MACE-MPA-0 (machine-learned potential) run on Nb10AgAu intermetallic in C2/m finished: lowest optical phonon at the zone centre (negative if imaginary) = -50.97 cm⁻¹
PBEsol run on ordered Ga0.2Al0.8P in I-4m2 finished: formation energy = -0.54 eV per atom
HLE16 run on Y3Se2SF3 in R32 finished: hole mass (harmonic mean over directions) = 0.764 m_e
r²SCAN+SOC run on BaZnSn intermetallic in C2/m finished: density of states within about 0.2 eV of the Fermi level = 0.137 states/eV per atom
r2SCAN run on TiWCu intermetallic in P4/nmm, +1.2% biaxial strain in the (110) plane finished: density of states within about 0.2 eV of the Fermi level = 0.498 states/eV per atom, Drude plasma energy (mean over directions) = 4.346 eV, resistivity times mean free path, ρλ (mean over directions) = 12.22 10⁻¹⁶ Ω m², energy relative to the unstrained cell = 4.313 meV/atom, mean in-plane stress, positive in tension = 3.881 GPa
optB88-vdW run on MoNbSe3Te in P3m1 (remark: doubtful: it includes the strain energy of another functional's geometry) finished: formation energy = -0.65 eV per atom
r2SCAN run on MgSe2Te2Zn3 in P3m1, -3.6% biaxial strain in the (0001) plane, other dimensions held finished: lowest optical phonon at the zone centre (negative if imaginary) = 25.85 cm⁻¹
HISS+SOC run on Ba2As in Fm-3m finished: volume = 40.0 Å³ per atom; vs measured: Ba2As (I4/mmm): volume = 38.07 Å³/atom (diffraction)
TPSS run on zirconium gallium antimonide Zr2GaSb3 in P-4m2, +3.6% shear strain between [100] and [001] finished: calculated band gap = 0.00 eV
PBEsol run on Ca2OsO6 in P-3 (remark: doubtful) finished: static dielectric constant = 33.4
r2SCAN run on ordered Zr0.5Ti0.5S2 in Imma finished: mean distance from Zr to its 6 nearest neighbours = 2.557 Å
HSE06 run on B20 NiSi in P213, -3% biaxial strain in the (001) plane finished: lowest optical phonon at the zone centre (negative if imaginary) = 94.92 cm⁻¹